beta-BiI, +0.5% biaxial strain in the (100) plane | optB88-vdW | V/N 41.6 Å3/atom; vs measured: unstrained BiI (C2/m): volume 39.78 Å³/atom (diffraction)